Within r²SCAN, C8NbSi2Ti4W (space group Pm) is found to have a theoretical energy band gap of 0.00 eV. Within HSEsol, the (100) face of orthorhombic SrCuZn$_3$ (space group #63) (9.0 Å thick) is found to have a theoretical energy band gap of 0.00 eV. The (311) face of L12 VIr$_3$ (6.9 Å thick) was studied in HSE12s, where its theoretical energy band gap equals 0.00 eV. Within HSE12s, the (0001) face of hexagonal Ni$_3$In (6.2 Å thick) is found to have a theoretical energy band gap of 0.00 eV. Experimentally, bulk Ni3In (P63/mmc) has a band gap of 0 eV (a metal, no gap). Within HSE06, orthorhombic Sr$_2$Pb (space group #62) is found to have a theoretical energy band gap of 0.19 eV. Within r²SCAN, the (001) face of orthorhombic Sr$_2$Rh$_3$Sb$_4$ (space group #69) (19.9 Å thick) is found to have a theoretical energy band gap of 0.00 eV. Within HSE12, the (100) face of monoclinic Y$_3$Sc$_2$InN$_6$ (space group #12) (15.0 Å thick) is found to have a theoretical energy band gap of 1.54 eV. Within HSE06, the (110) face of tetragonal Hf$_2$TiNi (space group #123) (6.6 Å thick) is found to have a theoretical energy band gap of 0.00 eV. monoclinic ordered Hf$_{0.75}$Zr$_{0.25}$Se$_3$ (space group #8) was studied in HSE06+D3, where its theoretical energy band gap equals 1.12 eV. tetragonal V$_5$W$_3$Pd$_4$ (space group #107) was studied in vdW-DF2, where its theoretical energy band gap equals 0.00 eV. Within vdW-DF3-opt1, the (110) surface of NiCuZnAl (space group F-43m) (6.1 Å film) is found to have a theoretical energy band gap of 0.00 eV. Within HSE06, the (10-11) face of trigonal SrCu$_2$Se$_2$ (space group #164) (9.5 Å thick) is found to have a theoretical energy band gap of 1.87 eV.